HfMo2 [Fd-3m, No. 227] / r²SCAN / E_form: -0.2 eV per atom; vs expt.: formation enthalpy -19.2 kJ/mol (powder, high-temperature direct synthesis calorimetry)
ThSi (thorium monosilicide) [Fm-3m, No. 225] / r²SCAN / E_form: -0.7 eV per atom; vs expt.: ThSi (orthorhombic, Pnma): formation enthalpy -0.6633 eV/atom (298 K)
Fe9O10 [P-1, No. 2] / r2SCAN+U+rVV10 / E_form: -1.5 eV per atom
Lu2Co2Cl [P63/mmc] / r²SCAN / E_form: -0.8 eV per atom
BaPd2P2 [P4/mmm, No. 123] / r²SCAN / E_form: -0.9 eV per atom
Rb2HgSnTe4 [I-42m] / r²SCAN / E_form: -0.7 eV per atom
Sr4Al6O12Te [I-43m] / r²SCAN / E_form: -3.2 eV per atom
SrV3O8 [Cm, No. 8] / r²SCAN / E_form: -2.7 eV per atom